Calculated properties

| Compound | Space group | Case | experiment | Functional | Remark | Result |
|---|---|---|---|---|---|---|
| orthorhombic Fe3Ni2 | Fmmm | (010) facet, 5.7-Å-thick slab | - | PBE | - | specific surface energy 2.29 J/m2 |
| orthorhombic PtNiSi2 | Pmc21 | (010) facet, 11.5-Å-thick slab | - | r2SCAN | - | average DOS within approximately ±0.2 eV of the Fermi level 0.481 states/eV per atom |
| orthorhombic Fe3CoPtNi | Amm2 | (010) facet, 7.4-Å-thick slab | - | r2SCAN | doubtful: it includes the strain energy of another functional's geometry | specific surface energy 2.40 J/m2 |
| monoclinic Cs2CrFeCl6 | C2/m | - | - | vdW-DF | doubtful: it includes the strain energy of another functional's geometry | enthalpy of formation -1.67 eV atom⁻¹ |
| cubic ordered Ba0.5Sr0.5Zr0.5Ti0.5O3 | F-43m | substitutional Ga impurity at the Zr site, 1 in every 4 substituted | - | mBJ | doubtful | net spin magnetic moment per cell 0.358 Bohr magnetons; largest single-site spin moment (m_max) 0.046 Bohr magnetons |
| BN | P-6m2 | sheet, 5 layers | - | LDA | - | ionization potential (IP) 6.05 eV |
| cristobalite-like BPO4 | - | neutral P-on-B antisite defect, relative to the pure elements, supercell of 30 atoms | - | r2SCAN | - | defect formation enthalpy ΔH_f 5.83 eV |
| AlVTe4 | P2/m | - | - | PBE+D3(BJ) | - | volume per atom 25.3 Å^3/atom |
| trigonal ordered Zr0.5Ti0.5 | P-3m1 | (10-10) facet, 7.9-Å-thick slab | - | PBE | - | WF 3.83 eV |
| trigonal WTeMoO9 | P3m1 | - | - | PBE | - | mass per unit volume 5.525 g/cm^3; mean nearest-neighbour distance 1.901 Å; lattice parameter along the a axis 5.387 Å; c-axis length 6.594 Å; W–neighbour distance averaged over the 6 closest atoms 1.908 Å; Te–neighbour distance averaged over the 6 closest atoms 1.904 Å |
| tetragonal ordered Hf1.5Zr0.5CN | I4/mmm | neutral Zr monovacancy, supercell size: 32 atoms | - | r2SCAN | - | average outward relaxation of the first-neighbor shell around the defect 0.091 Å; maximum displacement of a host atom from its unrelaxed position 0.095 Å |
| W3Mo2Si10 | C2/m | (001) surface, 14.8 Å film | - | LDA (VWN) | doubtful: it includes the strain energy of another functional's geometry | specific surface energy 2.50 J/m2 |
| vacancy-ordered double perovskite Cs2SnI6 | - | (111) facet, 13.9-Å-thick slab | Cs2SnI6 (Fm-3m): ionisation energy 5.94 eV (powder, 300 K, UPS) | HSE06@PBE | - | ionization potential (IP) 6.36 eV |
| trigonal ordered Si0.5Ge0.375Sn0.125 | P3m1 | neutral Ge monovacancy (site 2 of 3), relative to the pure elements, supercell of 32 atoms | - | vdW-DF-cx | doubtful: it includes the strain energy of another functional's geometry | defect formation enthalpy ΔH_f 2.29 eV |
| Cd4H5F3 | P-43m | - | - | rSCAN | - | conduction-band effective mass 0.34 mₑ |
| cubic Si4Ge3C | P-43m | - | - | PBE | - | average DOS within approximately ±0.4 eV of the Fermi level 0.093 states/eV per atom |